HSE06 run on BeGeN₂ in Pmc2₁ finished: calculated band gap = 4.77 eV
DD-r²SCANH with spin-orbit coupling run on PdBrCl in P21/c finished: calculated band gap = 2.07 eV
r2SCAN run on MgZrTa₂O₈ (magnesium zirconium tantalum oxide) in C2/c finished: calculated band gap = 4.69 eV
HSE06 run on TlI (thallium iodide) in P6₃/mmc finished: calculated band gap = 2.39 eV [measured: TlI (Cmcm): band gap 2.87 eV (single crystal, 2 K, polarised reflectance)]
HSE06 run on Br₂ClF in P2₁/m finished: calculated band gap = 3.16 eV
LDA run on KAuZn₂ intermetallic in R3̄m finished: calculated band gap = 0.00 eV
r2SCAN run on 2H-LiTaS₂ in P6₃/mmc finished: calculated band gap = 0.95 eV
HSE06 run on K₂PtAs₂ (potassium platinum arsenide) in Cmmm finished: calculated band gap = 0.00 eV
r2SCAN run on UMoB2 in Pnma finished: calculated band gap = 0.00 eV
HSE06 run on Cs₂Rb₃AgSb₂ (cesium rubidium silver antimonide) in R3̄m finished: calculated band gap = 1.52 eV
HSE06 run on CaSnSiS₄ in Pnma finished: calculated band gap = 3.17 eV
HSE06 run on Rb2PdH6 in Fm-3m finished: calculated band gap = 4.50 eV
HSE06 run on SnICl in Pnma finished: calculated band gap = 3.11 eV
r2SCAN run on ZrTiC2 in R-3m finished: calculated band gap = 0.00 eV
DD-r²SCANH with spin-orbit coupling run on Na₂GeSeCl₂ in Pmn2₁ finished: calculated band gap = 1.31 eV
HSE06 run on KBi(CO₃)₂ in C2/c finished: calculated band gap = 5.59 eV